Calculated properties

IrNaRbCsCl6 [F-43m, no. 216]; MACE-MPA-0+D3(BJ) (machine-learned potential); shear modulus (Hill average): 14.78 GPa; Young's modulus (Hill average): 37.22 GPa; highest zone-centre vibration of the computed cell: 319.5 cm⁻¹; Poisson's ratio (Hill average): 0.259; longitudinal speed of sound in a polycrystal: 3.372 km/s; transverse speed of sound in a polycrystal: 1.923 km/s
SrRbCsSe2O8 [R3m, no. 160]; DFT-HSE06; volume: 17.6 Å³ per atom
AuCsO2 [C2/m, no. 12]; DFT-HSE06; density: 7.130 g/cm³; mean distance to the nearest neighbour: 2.280 Å; lattice constant a: 8.740 Å; lattice constant b: 3.168 Å; lattice constant c: 7.590 Å; β of the conventional cell: 126.7 °
Al3AuCu2Zr3 [P-62m, no. 189]; PET-MAD-S 1.6 (machine-learned potential); elastic constant C44: 86.15 GPa; Poisson's ratio (Hill average): 0.285; longitudinal speed of sound in a polycrystal: 5.388 km/s; transverse speed of sound in a polycrystal: 2.954 km/s; elastic Debye temperature: 379.7 K
BP [P-6m2, no. 187], -2% uniaxial strain along [1-100]; GW (G0W0@HSE06); computed smallest direct gap: 1.378 eV [experimental value: BP (F-43m): smallest direct gap = 4.25 eV (film, photo- and electroreflectance)]
VPt [Pm-3m]; rSCAN (remark: doubtful); mean Fermi velocity: 3.302 10⁵ m/s; spin polarisation near the Fermi level: 49.45 %
AlInZr2 [Cmmm, no. 65]; MS-PBEl; formation energy: -0.43 eV per atom
Li3Fr2I4Br [C2/m, no. 12]; r2SCAN+D3(BJ)-ATM; volume: 37.5 Å³ per atom
Mg2BaAs2 [Fddd, no. 70], on the lattice of BaMg2P2; LC-ωPBE; computed band gap: 5.47 eV
cubic inverse perovskite Ca3GeO, +0.75% uniaxial strain along [001]; DFT-r2SCAN; volume: 20.9 Å³ per atom [experimental value: unstrained Ca3GeO (Pm-3m): volume = 21.14 Å³/atom (diffraction)]
ZnMgO2 [Pmmn, no. 59], +2% biaxial strain in the (100) plane; DFT-r2SCAN; mean lattice thermal conductivity at 300 K: 9.933 W/(m K); mean lattice thermal conductivity at 300 K with a single isotope of each element: 10.06 W/(m K)
HgZn5S4Te2 [R3], +4.5% shear strain between [11-20] and [0001]; DFT (LDA); energy relative to the unstrained cell: 2.768 meV/atom; shear stress: 0.882 GPa
Bi2CdSrCs2 [P-4m2, no. 115]; DFT-PBEsol; bulk modulus: 17 GPa
Al4P3As [R3m, no. 160], at 6 GPa; DFT-HSE06; computed smallest direct gap: 2.944 eV
LaAuZn2Sn [I4mm]; vdW-DF-C09; density of states within about 0.2 eV of the Fermi level: 0.409 states/eV per atom
YMg2Sr [P4/mmm, no. 123]; DFT-HSE06; density of states within about 0.2 eV of the Fermi level: 0.849 states/eV per atom; mean Fermi velocity: 3.836 10⁵ m/s
CuNiIrBa [R3m, no. 160], +1.6% biaxial strain in the (0001) plane; DFT (LDA); volume: 20.3 Å³ per atom
TiYO [P4/nmm, no. 129]; DFT-HSE06; density of states within about 0.2 eV of the Fermi level: 0.681 states/eV per atom; elastic constant C11: 140.3 GPa; elastic constant C12: 195.0 GPa; elastic constant C13: 78.80 GPa; elastic constant C33: 253.5 GPa; elastic constant C44: 93.98 GPa
MgS [P4_2/mnm, no. 136], +1% biaxial strain in the (110) plane; DFT-HSE06; computed band gap: 4.36 eV
SrPb2SnTe4 [P4/mmm]; evGW0@PBEsol; computed smallest direct gap: 0.833 eV
GaZr2Sb3 [P-4m2, no. 115]; DFT-PBEsol; bulk modulus: 102 GPa
ZnCd3STe3 [Amm2, no. 38]; r2SCAN+SOC; volume: 30.9 Å³ per atom
Zr3Te2 [I4/mmm, no. 139]; optPBE-vdW; bulk modulus: 41 GPa
Ga2CuZr [P4/mmm, no. 123], at 1.5 GPa; PET-MAD-S 1.6 (machine-learned potential); volume: 15.8 Å³ per atom
Mg2Si [Fm-3m], -2.4% uniaxial strain along [001]; PBEsol+D3(BJ); energy relative to the unstrained cell: 4.362 meV/atom; uniaxial stress, positive in tension: -2.848 GPa
AlCuYCa [F-43m, no. 216], on the lattice of CaYCuGa; HSEsol (remark: without LO-TO splitting); highest zone-center phonon frequency: 263 cm⁻¹
Bi3Li12Sb [Pm-3m, no. 221]; MACE-MPA-0 (machine-learned potential); bulk modulus: 28 GPa
KBr2 [R-3m]; DFT-PBEsol; volume: 43.9 Å³ per atom
CoRu7 [Fm-3m, no. 225]; MACE-MPA-0 (machine-learned potential); bulk modulus: 300 GPa
Ir3CoSb4Se4 [R3, no. 146]; DFT-HSE06; lowest optical phonon at the zone centre (negative if imaginary): 102.4 cm⁻¹
Ti2NbHfC4 [P2/m, no. 10]; optB88-vdW; density of states within about 0.2 eV of the Fermi level: 0.252 states/eV per atom
Bi3Sr6IBr2 [C2/m, no. 12], +4.5% biaxial strain in the (001) plane; DFT-HSE06 (remark: without LO-TO splitting); highest zone-center phonon frequency: 123 cm⁻¹